Simulation summary

Task: estimate the DFT-PBEsol result for Mo<sub>3</sub>VSe<sub>4</sub>Te<sub>4</sub> (Cm).
Answer: electronic DOS in a window of about ±0.4 eV centered on the Fermi energy 0.473 states/eV per atom

Q: What does optB86b-vdW give for Ta<sub>3</sub>V<sub>7</sub>Ge<sub>6</sub> (P-62m) (+3% isotropic strain within the (10-10) plane)?
A: The electronic DOS in a window of about ±0.4 eV centered on the Fermi energy is 0.760 states/eV per atom.

Q: What does DFT-PBEsol give for NaCl-type GdS (-3% isotropic strain within the (11-20) plane)?
A: The electronic DOS in a window of about ±0.4 eV centered on the Fermi energy is 0.740 states/eV per atom, the largest atomic spin magnetic moment is 6.726 μB, the strain energy per atom is 23.28 meV/atom and the mean in-plane normal stress in the tension-positive convention is -6.007 GPa.

Experiment gives unstrained AuMnSb (F-43m) an ordered moment of 4.2 μB (for Mn).
Task: estimate the DFT (LDA) result for AuMnSb (I-4m2) (fixed CuMnSb cell).
Answer: electronic DOS in a window of about ±0.4 eV centered on the Fermi energy 0.408 states/eV per atom and largest atomic spin magnetic moment 3.521 μB